Relaxed structures from a DFT study of Co on Sn's site in SnO2 (P42/mnm)

They can include metastable forms and reference structures, such as a clean host or a free molecule. Learned potentials proposed many of the starting structures, and made any amorphous part.

A periodic cell (CoO48Sn23, net moment 1 μB), relaxed in DD-RSH-CAM with forces of up to 0.19 eV/Å left:
72
Lattice="9.5187 0 0 0 9.5187 0 0 0 9.6027" pbc="T T T"
O 8.63 0.889 1.534
O 0.89 8.629 1.535
O 3.834 0.91 1.599
Sn 2.345 2.344 1.595
Sn 7.155 2.365 1.588
O 0.911 3.833 1.599
O 5.68 3.84 1.591
O 3.841 5.679 1.591
O 8.61 5.686 1.599
Sn 2.366 7.154 1.587
Sn 7.175 7.175 1.594
O 5.686 8.609 1.599
Sn 0.001 0 3.175
Sn 4.76 0 3.2
O 6.237 1.449 3.191
O 1.455 1.455 3.209
O 3.295 3.294 3.188
O 8.071 3.282 3.191
Sn 0.001 4.759 3.2
Sn 4.76 4.759 3.197
O 1.45 6.237 3.19
O 6.226 6.225 3.188
O 3.283 8.069 3.19
O 8.064 8.064 3.209
O 3.849 0.927 4.8
O 8.604 0.915 4.8
Sn 2.39 2.389 4.8
Sn 7.148 2.372 4.8
O 0.928 3.849 4.8
O 5.685 3.835 4.801
O 3.836 5.684 4.8
O 8.593 5.67 4.8
Sn 2.373 7.147 4.801
Sn 7.13 7.129 4.8
O 0.916 8.603 4.799
O 5.671 8.592 4.8
Sn 0.001 0 6.424
Sn 4.76 0 6.4
O 6.237 1.449 6.409
O 1.456 1.454 6.391
O 3.295 3.294 6.412
O 8.071 3.282 6.409
Sn 0.001 4.759 6.4
Sn 4.76 4.76 6.403
O 1.449 6.236 6.409
O 6.226 6.225 6.412
O 3.283 8.07 6.409
O 8.065 8.063 6.391
O 3.834 0.91 8.001
Sn 2.346 2.345 8.005
Sn 7.155 2.365 8.012
O 0.911 3.833 8.001
O 5.68 3.84 8.008
O 3.84 5.679 8.008
O 8.61 5.686 8
Sn 2.366 7.154 8.011
Sn 7.175 7.174 8.005
O 5.687 8.609 8.001
O 8.631 0.889 8.065
O 0.89 8.63 8.065
Co 0.001 0 9.601
Sn 4.76 0 9.601
O 1.403 1.402 9.601
O 6.207 1.473 9.601
O 3.266 3.265 9.601
O 8.047 3.313 9.601
Sn 0.001 4.759 9.601
Sn 4.76 4.759 9.6
O 1.474 6.206 9.601
O 6.255 6.254 9.601
O 3.314 8.046 9.601
O 8.118 8.117 9.601

A periodic cell (CoO48Sn23, net moment 5 μB), relaxed in DD-RSH-CAM with forces of up to 0.17 eV/Å left:
72
Lattice="9.5187 0 0 0 9.5187 0 0 0 9.6027" pbc="T T T"
O 3.808 0.919 1.583
O 8.612 0.904 1.562
Sn 7.167 2.349 1.593
O 0.92 3.808 1.584
O 5.676 3.829 1.595
O 3.83 5.675 1.594
O 8.608 5.677 1.602
Sn 2.35 7.166 1.593
Sn 7.151 7.15 1.603
O 0.906 8.612 1.562
O 5.678 8.607 1.602
Sn 2.432 2.431 1.661
Sn 0.006 0.005 3.159
O 1.478 1.478 3.194
O 6.211 1.46 3.198
O 3.324 3.323 3.231
O 8.065 3.295 3.196
Sn 4.784 4.783 3.198
Sn 9.514 4.758 3.201
O 1.46 6.21 3.198
O 6.233 6.232 3.195
O 3.295 8.064 3.196
O 8.061 8.06 3.199
Sn 4.758 9.514 3.201
O 3.84 0.921 4.8
O 8.616 0.922 4.8
Sn 2.377 2.376 4.8
Sn 7.147 2.371 4.8
O 0.922 3.839 4.8
O 5.699 3.854 4.8
O 3.855 5.698 4.8
O 8.6 5.677 4.8
Sn 2.372 7.146 4.8
Sn 7.154 7.153 4.8
O 0.923 8.615 4.8
O 5.678 8.599 4.8
Sn 0.006 0.005 6.441
O 1.479 1.477 6.405
O 6.211 1.459 6.401
O 3.324 3.323 6.368
O 8.065 3.294 6.404
Sn 4.784 4.784 6.401
Sn 9.514 4.757 6.399
O 1.461 6.21 6.401
O 6.233 6.232 6.405
O 3.295 8.064 6.404
O 8.061 8.06 6.4
Sn 4.758 9.513 6.398
Sn 2.432 2.431 7.938
O 3.809 0.919 8.016
O 8.613 0.905 8.038
Sn 7.167 2.349 8.007
O 0.92 3.807 8.016
O 5.676 3.829 8.005
O 3.83 5.675 8.005
O 8.608 5.677 7.997
Sn 7.151 7.15 7.997
Sn 2.35 7.166 8.007
O 0.905 8.611 8.038
O 5.678 8.607 7.997
O 1.382 1.381 9.601
O 6.201 1.466 9.601
O 3.271 3.27 9.601
O 8.06 3.31 9.601
Sn 4.772 4.771 9.601
Sn 9.511 4.771 9.601
O 1.467 6.2 9.601
O 6.231 6.23 9.601
O 3.311 8.059 9.601
O 8.058 8.057 9.601
Co 9.386 9.385 9.601
Sn 4.772 9.51 9.601
